Simulation summary

## B2 MgAg, at 10 gigapascals
PET-OMAD-S (machine-learned potential) results
volume: 16 Å³/atom
expt.: MgAg (Pm-3m) at ambient pressure: volume = 18.00 Å³/atom (diffraction)

## ScInN2 in R-3m
optB86b-vdW results
energy of formation: -1.0 eV/atom

## Ba2InTaO6 in Fm-3m
DFT-PBEsol results
computed smallest direct gap: 4.314 eV

## molybdenum phosphide in P6̄m2, No. 187, (101̄0)-plane biaxial strain: +3%
DFT-r2SCAN results
remark: without LO-TO splitting
top optical phonon: 384 cm-1
expt.: unstrained MoP (P-6m2): highest zone-centre phonon = 409 cm⁻¹ (single crystal, Raman at room temperature)

## cubic BaF2 in Fm-3m
DFT (LDA) results
computed band gap: 6.7 eV
expt.: band gap = 10.6 eV

## tin disulfide in I4̄2d, No. 122
DFT-PBEsol results
remark: doubtful
lattice constant a: 5.739 Å

## rock-salt tantalum carbide in Fm3̄m, No. 225, at 15 gigapascals
DFT-r2SCAN results
electron-phonon coupling constant λ: 0.830
electrons' mean free path at 300 K: 4.608 nm
expt.: TaC (Fm-3m) at ambient pressure: electron–phonon coupling constant = 0.62

## Os in P63/mmc, at 1.5 GPa
DFT-r2SCAN results
density of states within about 0.2 eV of the Fermi level: 0.575 states/eV per atom
mean Fermi velocity: 8.193 10⁵ m/s

## AlB2-type YB2 in P6/mmm
DFT-PBEsol results
volume: 12 Å³/atom
expt.: volume = 12.12 Å³/atom (diffraction)

## B3N2As in I-4m2, +1.6% biaxial strain in the (001) plane
DFT-HSE06 results
computed smallest direct gap: 2.005 eV

## WMoGeSi in Pmm2
r²SCAN+SOC results
energy of formation: 0.0 eV/atom

## Au₂Na in Fd3̄m, No. 227, at the lattice parameters of Au₂Pb
TPSS results
density of states within about 0.2 eV of the Fermi level: 0.246 states/eV per atom

## cesium silver antimony bromide double perovskite in Fm3̄m, No. 225
DFT-PBEsol results
volume: 34 Å³/atom

## IrCuAl₂ in P4/mmm, No. 123
DFT-PBE results
remark: doubtful
mean Fermi velocity: 6.663 10⁵ m/s

## Ir₂GeSi in Fm3̄m, No. 225
DFT-PBEsol results
lowest optical phonon at the zone centre (negative if imaginary): 61.21 cm⁻¹

## ScInGaN₃ in P3m1, No. 156, (0001)-plane biaxial strain: +2.25%
DFT-HSE06 results
computed smallest direct gap: 2.741 eV